{"formula": "zinc-blende BeS", "sg": "F-43m", "case": "+0.75% uniaxial strain along [001]", "xc": "HSE06@PBE", "theoretical VBM–CBM gap [eV]": 4.06, "experimental value": "unstrained BeS (F-43m): band gap 5.5 eV"}
{"formula": "CuCo2Pd", "sg": "P4mm", "xc": "r2SCAN", "theoretical VBM–CBM gap [eV]": 0.00}
{"formula": "Pb5S3Se2", "sg": "R-3m", "case": "+3% biaxial strain in the (0001) plane", "xc": "PBE", "remark": "doubtful: so small a gap may close between the k-points", "theoretical VBM–CBM gap [eV]": 0.03}
{"formula": "Li1 Na1 Se2", "sg": "P-3m1", "xc": "LDA", "theoretical VBM–CBM gap [eV]": 0.17}
{"formula": "CuPt-ordered In2PAs", "sg": "R3m", "case": "at 1 GPa", "xc": "PBE", "theoretical VBM–CBM gap [eV]": 0.00}
{"formula": "half-Heusler ZrCoBi", "case": "(110) plane strained biaxially by +4.5%", "xc": "r2SCAN", "theoretical VBM–CBM gap [eV]": 0.76}
{"formula": "Ba1 Ni1 O3 Pb1", "sg": "Imm2", "case": "under an applied pressure of 2.5 GPa", "xc": "PBEsol", "theoretical VBM–CBM gap [eV]": 0.00}
{"formula": "Al1 O6 Pb2 Ta1", "sg": "Fm-3m", "case": "at the lattice parameters of Ba2AlTaO6", "xc": "PW91", "theoretical VBM–CBM gap [eV]": 2.76}
{"formula": "chalcopyrite BeSiN2", "sg": "I-42d", "case": "+1.6% uniaxial deformation along [001], cell otherwise fixed", "xc": "PBEsol", "theoretical VBM–CBM gap [eV]": 3.44}
{"formula": "Ge1 Ni2 Si1", "sg": "Pmc2_1", "xc": "revTPSS", "theoretical VBM–CBM gap [eV]": 0.00}
{"formula": "C1 Hf3 N2", "sg": "Immm", "xc": "WC", "theoretical VBM–CBM gap [eV]": 0.00}
{"formula": "Cd2 S1 Se1", "sg": "Pmc2_1", "xc": "LDA", "theoretical VBM–CBM gap [eV]": 0.63}
{"formula": "Mg1 O2 Zn1", "sg": "P3m1", "xc": "HSE06", "theoretical VBM–CBM gap [eV]": 3.36, "experimental value": "Mg0.5Zn0.5O (alloy): band gap 4.5 eV (film, metastable solid solution)"}
{"formula": "O6 Si1 Sn1 Zn2", "sg": "R3", "case": "(11-20) plane strained biaxially by +2%", "xc": "LDA", "theoretical VBM–CBM gap [eV]": 1.90}
{"formula": "RuNbN2", "sg": "P4/mmm", "case": "on the lattice of TaNbN2", "xc": "revTPSS", "theoretical VBM–CBM gap [eV]": 0.00}
{"formula": "cubic perovskite YAlO3", "case": "under an applied pressure of 15 GPa", "xc": "WC", "theoretical VBM–CBM gap [eV]": 2.87}
{"formula": "Li8CoO6", "sg": "P63cm", "xc": "LDA", "theoretical VBM–CBM gap [eV]": 0.55}
{"formula": "Al2 S1 Se1", "case": "2D sheet", "xc": "HSE06@PBE", "theoretical VBM–CBM gap [eV]": 2.93}
{"formula": "B1 N2 Sb1", "sg": "P-3m1", "xc": "HSE06@PBE", "theoretical VBM–CBM gap [eV]": 2.36}
{"formula": "Al2 Ga1 In3 Se4 Te2", "case": "2D sheet, uniaxially strained by +3% along a shortest lattice vector", "xc": "PBEsol", "theoretical VBM–CBM gap [eV]": 1.47}
{"formula": "Fe1 S2 Ta1 Te2", "sg": "P-6m2", "xc": "LDA", "theoretical VBM–CBM gap [eV]": 0.00}
{"formula": "MgZn4O5", "sg": "C2/m", "case": "-0.5% biaxial strain in the (001) plane", "xc": "r2SCAN", "theoretical VBM–CBM gap [eV]": 2.09, "experimental value": "Mg0.2Zn0.8O (wurtzite, P63mc): band gap 3.58 eV (film, 300 K, UV-Vis transmittance and reflectance)"}
{"formula": "As1 Mg10 Tl1", "sg": "Amm2", "case": "at the lattice parameters of Mg10AlAs", "xc": "PBE", "theoretical VBM–CBM gap [eV]": 0.00}
{"formula": "Al1 As4 Ga1 In2", "sg": "Pmm2", "xc": "HSE06", "theoretical VBM–CBM gap [eV]": 1.13}
{"formula": "In3Se2S", "sg": "Cm", "xc": "PBE+D3(BJ)", "theoretical VBM–CBM gap [eV]": 0.44}
{"formula": "K2TaNbO6", "sg": "Pmm2", "xc": "HSE06@PBE", "theoretical VBM–CBM gap [eV]": 3.69, "experimental value": "KTa0.5Nb0.5O3 (alloy): band gap 3.6 eV"}
{"formula": "As1 Ga7 Sb6", "sg": "R3m", "xc": "r2SCAN", "theoretical VBM–CBM gap [eV]": 0.00}
{"formula": "Bi1 S3 Sb1", "sg": "R3m", "case": "-3% strain applied along the [1-100] axis", "xc": "LAK", "theoretical VBM–CBM gap [eV]": 0.86}
{"formula": "hexagonal La2O3", "sg": "P-3m1", "case": "-4.5% biaxial strain parallel to (11-20), zero out-of-plane strain", "xc": "HSE06", "theoretical VBM–CBM gap [eV]": 5.26, "experimental value": "unstrained La2O3 (P-3m1): band gap 5.4 eV (single crystal, optical absorption edge)"}
{"formula": "MnP-type PdGe", "sg": "Pnma", "case": "(010) plane strained biaxially by +2%", "xc": "revTPSS", "theoretical VBM–CBM gap [eV]": 0.00}
{"formula": "cubic perovskite BaSnO3", "xc": "PBEsol0", "theoretical VBM–CBM gap [eV]": 2.63, "experimental value": "band gap 3.0 eV"}
{"formula": "KSbHf2O6", "sg": "I-42m", "xc": "PBE0@PBE", "theoretical VBM–CBM gap [eV]": 3.65}